{"formula": "TiTa5Ru6 intermetallic", "sg": "P2/m, monoclinic", "xc": "MACE-MPA-0 (machine-learned potential)", "remark": "without LO-TO splitting", "highest zone-center phonon [cm-1]": 252}
{"formula": "MgCrO4 (magnesium chromate)", "sg": "I41/amd, tetragonal", "xc": "PBEsol", "remark": "without LO-TO splitting", "highest zone-center phonon [cm-1]": 964}
{"formula": "HfS2", "sg": "P42/nmc", "xc": "PBE", "remark": "without LO-TO splitting", "highest zone-center phonon [cm-1]": 375, "expt.": "HfS2 (1T, P-3m1): highest zone-centre phonon = 337.4 cm⁻¹ (single crystal, 300 K, Raman scattering)"}
{"formula": "ordered Ge0.75Si0.25", "sg": "P-3m1, trigonal", "case": "+1% biaxial strain in the (11-20) plane", "xc": "LDA", "remark": "without LO-TO splitting", "highest zone-center phonon [cm-1]": 394}
{"formula": "ClLiNiO6", "sg": "P312, trigonal", "xc": "PBE", "remark": "without LO-TO splitting", "highest zone-center phonon [cm-1]": 701}
{"formula": "ordered AlP0.8As0.2", "sg": "R3m, rhombohedral", "case": "on the lattice of Ga5P4As", "xc": "PBE", "remark": "without LO-TO splitting", "highest zone-center phonon [cm-1]": 458}
{"formula": "Sr2NbSnO6 (strontium niobium tin oxide)", "sg": "P4/mmm, tetragonal", "xc": "SevenNet-0 (machine-learned potential)", "remark": "without LO-TO splitting", "highest zone-center phonon [cm-1]": 617}
{"formula": "Co2FeTl intermetallic", "sg": "Fm-3m, cubic", "xc": "SevenNet-l3i5 (machine-learned potential)", "remark": "without LO-TO splitting", "highest zone-center phonon [cm-1]": 178}
{"formula": "CuZr", "sg": "Pm-3m", "case": "-1.5% biaxial strain in the (111) plane", "xc": "LDA", "remark": "without LO-TO splitting", "highest zone-center phonon [cm-1]": 176}
{"formula": "CeO2", "sg": "P42/mnm", "xc": "r2SCAN", "remark": "without LO-TO splitting", "highest zone-center phonon [cm-1]": 648, "expt.": "CeO2 (fluorite, Fm-3m): highest zone-centre phonon = 465 cm⁻¹"}
{"formula": "GeSe (germanium selenide)", "case": "nanosheet", "xc": "PBEsol", "remark": "without LO-TO splitting", "highest zone-center phonon [cm-1]": 238}
{"formula": "ordered MgTe0.25Se0.75", "sg": "R3m, rhombohedral", "xc": "RPBE", "remark": "without LO-TO splitting", "highest zone-center phonon [cm-1]": 316}